First-principles data

ordered Mg0.5Zn0.5O (P-6m2) / MACE-MPA-0 (machine-learned potential) / Hill-averaged shear modulus GH: 47.32 GPa / Hill Young's modulus EH: 127.6 GPa / C11: 188.2 GPa / C12: 139.2 GPa / C13: 100.3 GPa / C33: 208.5 GPa
Pd5CoFe4 (P4/mmm) / EAM (force field) / Hill-averaged shear modulus GH: 56.83 GPa / Hill Young's modulus EH: 154.1 GPa / C11: 273.1 GPa / C12: 108.5 GPa / C13: 159.6 GPa / C33: 205.1 GPa
AlCr3N (Pm-3m), same cell size and shape as Cr3GaN / MACE-MPA-0 (machine-learned potential) / Hill-averaged shear modulus GH: 76.14 GPa / Hill Young's modulus EH: 206.2 GPa / C11: 397.3 GPa / C12: 154.8 GPa / C44: 55.25 GPa / νH: 0.354
TaAlBa2O6 (P4/mmm) / SevenNet-l3i5 (machine-learned potential) / Hill-averaged shear modulus GH: 97.31 GPa / Hill Young's modulus EH: 240.0 GPa / C11: 291.1 GPa / C12: 99.82 GPa / C13: 98.65 GPa / C33: 195.7 GPa
In2GaBi3 (Imm2) / DFT-PBEsol / Hill-averaged shear modulus GH: 15.60 GPa / Hill Young's modulus EH: 41.11 GPa / νH: 0.318 / polycrystalline longitudinal sound velocity: 2.855 km/s / transverse wave speed cT in a polycrystalline solid: 1.475 km/s / θD^el: 149.2 K
antifluorite Mg2Ge / PET-MAD-S 1.6+D3(BJ) (machine-learned potential) / Hill-averaged shear modulus GH: 47.95 GPa / Hill Young's modulus EH: 112.6 GPa / C11: 123.9 GPa / C12: 24.32 GPa / C44: 46.75 GPa / νH: 0.174; vs lab value: shear modulus 46.8 GPa (Voigt average from measured stiffnesses), C11 117.9 GPa (sound velocities), C12 23 GPa (single crystal, 298 K, adiabatic), C44 47 GPa (single crystal, 298 K, adiabatic)
Cu / MACE-MPA-0 (machine-learned potential) / Hill-averaged shear modulus GH: 45.75 GPa / Hill Young's modulus EH: 122.9 GPa / energy relative to the I4/mmm phase: -34.74 meV atom⁻¹ / νH: 0.343 / polycrystalline longitudinal sound velocity: 4.681 km/s / transverse wave speed cT in a polycrystalline solid: 2.286 km/s; vs lab value: shear modulus 48.3 GPa (293 K, 99.9% purity), Young's modulus 129.8 GPa (298 K, OFHC grade), Poisson's ratio 0.343 (annealed), longitudinal speed of sound 4.7 km/s (polycrystal, 293 K), transverse speed of sound 2325 m/s, or 2.325 km/s (293 K)
AuNi3 (Pm-3m) / MACE-MPA-0 (machine-learned potential) / Hill-averaged shear modulus GH: 75.77 GPa / Hill Young's modulus EH: 198.4 GPa / C11: 234.2 GPa / C12: 142.8 GPa / C44: 106.3 GPa / νH: 0.309
BaCsClBr2 (P4/mmm) / MACE-MPA-0+D3(BJ) (machine-learned potential) / Hill-averaged shear modulus GH: 6.81 GPa / Hill Young's modulus EH: 17.90 GPa / C11: 41.86 GPa / C12: 2.08 GPa / C13: 2.29 GPa / C33: 47.34 GPa
FePdPt2 (Pmmm) / EAM (force field) / Hill-averaged shear modulus GH: 73.90 GPa / Hill Young's modulus EH: 202.5 GPa / νH: 0.370 / polycrystalline longitudinal sound velocity: 4.657 km/s / transverse wave speed cT in a polycrystalline solid: 2.114 km/s / θD^el: 295.3 K
Si3Ge5 (P-43m) / PW91 / Hill-averaged shear modulus GH: 53.48 GPa / Hill Young's modulus EH: 128.7 GPa / C11: 126.4 GPa / C12: 45.10 GPa / C44: 64.26 GPa
ordered Cs0.5Rb0.5Br (R-3m) / PET-MAD-S 1.6 (machine-learned potential) / Hill-averaged shear modulus GH: 6.41 GPa / Hill Young's modulus EH: 16.21 GPa / C11: 19.35 GPa / C12: 5.50 GPa / C13: 9.16 GPa / C33: 16.89 GPa
VMo2Zr3N6 (P3m1) / SevenNet-l3i5 (machine-learned potential) / Hill-averaged shear modulus GH: 90.25 GPa / Hill Young's modulus EH: 245.7 GPa / C11: 387.3 GPa / C12: 222.7 GPa / C13: 225.9 GPa / C33: 576.1 GPa
Al2W3Ta3C4 (P-3m1) / PET-OMat-S (machine-learned potential) / Hill-averaged shear modulus GH: 119.8 GPa / Hill Young's modulus EH: 304.8 GPa / C11: 365.5 GPa / C12: 124.7 GPa / C13: 172.6 GPa / C33: 337.9 GPa
Zn4CdMgO6 (P3m1) / MACE-MPA-0 (machine-learned potential) / Hill-averaged shear modulus GH: 33.97 GPa / Hill Young's modulus EH: 92.80 GPa / C11: 162.3 GPa / C12: 92.79 GPa / C13: 85.93 GPa / C33: 186.6 GPa
MnCuAg2 (P4/mmm) / MACE-MPA-0 (machine-learned potential) (remark: not the ground state) / Hill-averaged shear modulus GH: 29.92 GPa / Hill Young's modulus EH: 81.39 GPa / C11: 127.1 GPa / C12: 66.42 GPa / C13: 94.71 GPa / C33: 112.0 GPa
cubic perovskite ZrBaO3 / DFT (LDA) / Hill-averaged shear modulus GH: 104.1 GPa / Hill Young's modulus EH: 260.5 GPa / C11: 348.6 GPa / C12: 87.73 GPa / C44: 89.46 GPa; vs lab value: shear modulus 103 GPa (cubic perovskite), Young's modulus 243 GPa
BAlAsSb (Pmm2) / DFT-PBEsol / Hill-averaged shear modulus GH: 47.29 GPa / Hill Young's modulus EH: 118.6 GPa
AlAgK2Cl6 (Fm-3m) / DFT-r2SCAN / Hill-averaged shear modulus GH: 12.29 GPa / Hill Young's modulus EH: 32.88 GPa / C11: 56.19 GPa / C12: 22.64 GPa / C44: 9.96 GPa
cubic GaN / DFT-PBE / Hill-averaged shear modulus GH: 102.0 GPa / Hill Young's modulus EH: 255.6 GPa / C11: 253.4 GPa / C12: 131.5 GPa / C44: 144.1 GPa; vs lab value: C11 285 GPa (4.7 K, picosecond acoustics); GaN (F-43m): Young's modulus 293 GPa (film, Berkovich nanoindentation), C12 149 GPa (film, 515 nm, 295 K, surface Brillouin scattering), C44 157.7 GPa (film, 515 nm, 295 K, surface Brillouin scattering); GaN (wurtzite, P63mc): shear modulus 121 GPa (single crystal, indentation)
GeSi2C3 (P3m1), same cell size and shape as PbSi2C3 / MACE-MPA-0 (machine-learned potential) / Hill-averaged shear modulus GH: 108.5 GPa / Hill Young's modulus EH: 225.6 GPa / C11: 305.5 GPa / C12: 41.43 GPa / C13: -13.13 GPa / C33: 153.6 GPa
zincblende InN / DFT-PBE / Hill-averaged shear modulus GH: 51.85 GPa / Hill Young's modulus EH: 136.1 GPa / C11: 158.5 GPa / C12: 102.2 GPa / C44: 77.94 GPa
w-BN (P6_3mc) / PET-MAD-S 1.6 (machine-learned potential) / Hill-averaged shear modulus GH: 376.0 GPa / Hill Young's modulus EH: 839.3 GPa / C11: 913.6 GPa / C12: 126.6 GPa / C13: 44.53 GPa / C33: 1022 GPa; vs lab value: BN (cubic (c-BN), F-43m): shear modulus 405 GPa; BN (hexagonal, P63/mmc): Young's modulus 84 GPa (ceramic, hot-pressed, parallel direction)
SnCoSb2 (R3m) / PET-OMat-S (machine-learned potential) / Hill-averaged shear modulus GH: 5.65 GPa / Hill Young's modulus EH: 16.32 GPa / C11: 66.70 GPa / C12: 48.14 GPa / C13: 36.60 GPa / C33: 61.68 GPa